First-principles data

[DFT (PBEsol)] PbTa2O6 (space group C2/m): atomic volume = 14.8 Å^3/atom
[B1WC] LiIrTe2 (space group P-3m1), shear strain of +4.5% between the [11-20] and [1-100] directions: strain energy per atom = 7.661 meV atom⁻¹, σ_shear = 2.575 GPa
[HSE12] BaLaZn2In2 (space group P-3m1): calculated bandgap = 0.00 eV
[MS2] HfCo3B (space group Pm-3m): E_form = -0.37 eV atom⁻¹
[HSE06 hybrid DFT] AcRhH6 (space group R-3m): calculated bandgap = 3.20 eV
[WC] CuGeF6 (space group P-1), -1.5% biaxial (001) strain at constant perpendicular cell length: highest spin moment of any atom = 0.721 Bohr magnetons
[DD-PBE0] GaAl3BP5 (space group R3m): calculated smallest direct gap = 1.615 eV
[DFT-LDA] Pb3CdTe4 (space group C2/m) (remark: doubtful: the gap is so narrow that the bands may be crossed or inverted): calculated smallest direct gap = 0.785 eV
[DFT (PBEsol)] cubic InN, uniaxially strained by +2.4% along [111]: atomic volume = 15.7 Å^3/atom [experimental value: unstrained InN (P63mc): volume = 15.39 Å³/atom (diffraction)]
[SevenNet-0 (machine-learned potential)] Cu2MnSiSe4 (space group I-42m), (001) plane strained biaxially by +1.6% (remark: without LO-TO splitting): highest-frequency Γ mode without LO–TO splitting = 356 cm-1
[DFT-LDA] Hf2VSSe5 (space group P3m1), on the lattice of Hf2SnSSe5: DOS within ~0.2 eV of E_F = 0.374 states/eV per atom, spin polarization near the Fermi level = 75.61 %, highest spin moment of any atom = 1.237 Bohr magnetons
[MACE-MPA-0+D3(BJ) (machine-learned potential)] CsRb2ReO4 (space group I-4): lowest zone-centre optic mode frequency (negative when imaginary) = 54.63 cm-1
[HSE06 hybrid DFT] CaInVF6 (space group P312), -2.25% uniaxial strain along [0001], other dimensions held: net magnetic moment μ = 0.22 μB per atom
[HSE06 hybrid DFT] Y2C3N6 (space group C2/m), (001) plane strained biaxially by -1.5%: atomic volume = 12.4 Å^3/atom
[DFT (PBEsol)] α-SnS (space group Pnma), pressurized to 3 GPa: atomic volume = 21.9 Å^3/atom [experimental value: SnS (Pnma) at ambient pressure: volume = 24.54 Å³/atom (diffraction)]
[DFT (PBEsol)] BaRuAs (space group P4/nmm): atomic volume = 27.7 Å^3/atom
[PBEsol+SOC] CaPt5 (space group P6/mmm), fixed CePt5 cell: DOS within ~0.2 eV of E_F = 0.619 states/eV per atom
[PET-OMat-S (machine-learned potential)] B2NP (space group P-4m2), (110) plane strained biaxially by +1.5%: strain energy per atom = 6.045 meV atom⁻¹, mean in-plane normal stress in the tension-positive convention = 7.389 GPa
[DFT (PBEsol)] Hf3TaNi2 (space group Fmm2): bulk modulus B = 163 GPa
[HSE03] BaCuAuF6 (space group C2): average electron effective mass = 4.41 mₑ
[r2SCAN meta-GGA] Al4N2PAs (space group I-42m): calculated bandgap = 0.00 eV
[Stillinger-Weber (force field)] Hg4STe3 (space group Pmm2) (remark: without LO-TO splitting): highest-frequency Γ mode without LO–TO splitting = 327 cm-1
[DFT (PBEsol)] KY2NbO6 (space group C2/m): Debye temperature Θ_D from the average sound velocity = 463.4 K
[vdW-DF2] ZrHfTiO (space group Immm): atomic volume = 17.0 Å^3/atom